Experiment gives RhGa3 (P42/mnm) a formation enthalpy of -179.6 kJ/mol (powder, high-temperature direct synthesis calorimetry). AM05 predicts that tetragonal RhGa3 (P42/mnm) has a ΔHf of -0.44 eV/atom.

PBE0 gives rhombohedral AgBiP2Se6 (R-3) a ΔHf of -0.25 eV/atom.

When CrO2 (P42/mnm) is measured, the formation enthalpy is -585 kJ/mol. optB88-vdW predicts that rutile-type chromium dioxide has a ΔHf of -2.18 eV/atom.

Experiment gives Cr2N (P-31m) a formation enthalpy of -125.52 kJ/mol (single crystal, 298.15 K, adopted from combustion calorimetry and nitrogen equilibrium pressures). rVV10 predicts that trigonal Cr2N (dichromium nitride) (P-31m) has a ΔHf of -0.37 eV/atom.

r2SCANh predicts that YCo3B2 (P6/mmm) has a ΔHf of -0.32 eV/atom.

In the lab, CuCl2 (C2/m) shows a formation enthalpy of -220.1 kJ/mol (298 K). vdW-DF-cx predicts that tolbachite (cupric chloride) has a ΔHf of -0.63 eV/atom.

r2SCAN, corrected for spin-orbit coupling predicts that orthorhombic Cs2HgSn3S8 (P212121) has a ΔHf of -0.74 eV/atom.

optB88-vdW predicts that monoclinic La2O2(SO4) (lanthanum oxysulfate) (C2/c) has a ΔHf of -2.93 eV/atom.

rVV10 gives Ni2In-type MnPtGa a ΔHf of -0.35 eV/atom.

vdW-DF-cx gives orthorhombic SmCrO3 (samarium chromite) (Pnma) a ΔHf of -2.92 eV/atom.

SCAN gives orthorhombic CrC6O6 (chromium carbonyl) (Pnma) a ΔHf of -0.77 eV/atom.

r2SCAN+rVV10, corrected for spin-orbit coupling gives alpha-lithium iridate a ΔHf of -1.59 eV/atom.